Formula; Symmetry; System; Functional; Result; experimental value
MnPt3; #194; -; CHGNet 0.3.0 (machine-learned potential); V/N 15.2 Å³/atom; MnPt3 (Pm-3m): volume = 14.83 Å³/atom (diffraction)
BaLaAl2Ge2; P-3m1; (11-20) surface, 8.6 Å film; hybrid DFT (HSE06); near-Fermi-level density of states (DOS, window half-width ≈ 0.2 eV) 0.351 states/eV per atom; -
La5Pb3Se; #193; neutral antisite selenium on the lead sublattice, 36 atoms per supercell; r2SCAN+SOC; near-Fermi-level density of states (DOS, window half-width ≈ 0.4 eV) 0.733 states/eV per atom; -
ScZr8; #191; -; PET-MAD-S 1.6 (machine-learned potential); V/N 23.3 Å³/atom; -
Nb2Co3Al; #194; (10-10) slab, 8.4 Å thick film; DFT (PBEsol); calculated energy band gap 0.00 eV; -
Zr4CN3; #2; -; DFT (PBEsol); near-Fermi-level density of states (DOS, window half-width ≈ 0.4 eV) 0.287 states/eV per atom; -
Sc10SbAs7Se2; #6; -; DFT (r2SCAN); "average bond length from Sb to its 6 closest atoms 2.826 Å; average bond length from As to its 6 closest atoms 2.740 Å"; -
ordered SrMg0.5Zn0.5Bi2; #5; neutral antisite zinc on the magnesium sublattice, 32 atoms per supercell; hybrid DFT (HSE06); calculated gap between the highest occupied and lowest unoccupied levels 0.000 eV; -